Experimentally, HfSe2 (P-3m1) has a smallest direct gap of 2.02 eV (1T, reflectivity). LDA predicts that 1T-HfSe2 [P-3m1] has a calculated smallest direct gap of 1.320 eV.